[MACE-MPA-0 (machine-learned potential)] ordered Hf1.5Zr0.5NS in P3m1, No. 156: elastic constant C44 = 87.66 GPa, Poisson's ratio (Hill average) = 0.274, longitudinal speed of sound in a polycrystal = 5.243 km/s, transverse speed of sound in a polycrystal = 2.924 km/s, elastic Debye temperature = 395.5 K
[SCAN+rVV10] MgCdZn2O4 in Amm2 (remark: doubtful: it includes the strain energy of another functional's geometry): formation energy = -1.82 eV per atom
[r2SCAN] CsTiO6I in P312, -1% biaxial strain in the (0001) plane: volume = 17.3 Å³ per atom
[Stillinger-Weber (force field)] 15R-ZnS in R3m, +1.5% biaxial strain in the (0001) plane: volume = 20.0 Å³ per atom; vs experiment: unstrained ZnS (15-layer polytype, R3m): volume = 19.85 Å³/atom (diffraction)
[BEEF-vdW] stannite ZnCu2GeS4: formation energy = -0.50 eV per atom
[HSE06+D3(BJ)] GaInS3 in Cmc21, No. 36, under uniaxial strain of -2% in the [100] direction: computed smallest direct gap = 3.102 eV, energy relative to the unstrained cell = 2.963 meV/atom, uniaxial stress, positive in tension = -2.201 GPa; vs experiment: unstrained GaInS3 (P61): band gap = 2.73 eV (imaging spectroscopic ellipsometry)
[SevenNet-0+D3(BJ) (machine-learned potential)] GaInS2Se in Cmc21, No. 36, under uniaxial strain of -2.25% in the [010] direction: volume = 22.9 Å³ per atom
[rev-vdW-DF2] SnInSb in P3m1, No. 156: formation energy = -0.02 eV per atom